Experimentally, NiO (Fm-3m) has a band gap of 3.7 eV (rock salt). When rock-salt NiO is calculated with r2SCAN+rVV10, the calculated band-gap energy is 2.36 eV.
When Sr6Nb2O11 (P1, no. 1) is calculated with HSE06 hybrid DFT, the calculated band-gap energy is 5.05 eV.
We ran DD-r2SCANH with spin-orbit coupling on Cs3Ta(O2)4 (I-42m, no. 121) and found that its calculated band-gap energy is 7.64 eV.
We ran HSE06 hybrid DFT on AuAsSe (Pca21, no. 29) and found that its calculated band-gap energy is 0.80 eV.
When Li5ReN4 (Pmmn, no. 59) is calculated with HSE06 hybrid DFT, the calculated band-gap energy is 4.09 eV.
We ran r2SCAN+U on BaY2CoO5 (Immm, no. 71) and found that its calculated band-gap energy is 2.40 eV.
When Ba3Co(CN)3 (P63/m, no. 176) is calculated with r2SCAN meta-GGA, the calculated band-gap energy is 0.79 eV.
When MnFe8 (R-3, no. 148) is calculated with r2SCAN meta-GGA, the calculated band-gap energy is 0.00 eV.
When Cu2SiO3 (Cmc21) is calculated with HSE06 hybrid DFT, the calculated band-gap energy is 2.97 eV.
When Co3Al (Fm-3m, no. 225) is calculated with r2SCAN meta-GGA, the calculated band-gap energy is 0.00 eV.
When Mn3FeRh2As3 (Amm2) is calculated with r2SCAN meta-GGA, the calculated band-gap energy is 0.00 eV.
We ran r2SCAN meta-GGA on BeCdGe2P4 (I-4) and found that its calculated band-gap energy is 1.25 eV.
We ran r2SCAN meta-GGA on Sr3Ga2As4 (C2/c, no. 15) and found that its calculated band-gap energy is 1.10 eV.
We ran r2SCAN meta-GGA on La4SnTe3 (I4/mmm, no. 139) and found that its calculated band-gap energy is 0.00 eV.
In the lab, Y2Ti2O5S2 (I4/mmm) shows a band gap of 1.9 eV (Ruddlesden-Popper type layered perovskite, tetragonal, powder, UV-vis diffuse reflectance spectroscopy). We ran HSE06 hybrid DFT on Y2Ti2O5S2 (I4/mmm, no. 139) and found that its calculated band-gap energy is 1.98 eV.
We ran r2SCANh on Sr3Ga2O6 (I4/mmm, no. 139) and found that its calculated band-gap energy is 2.66 eV.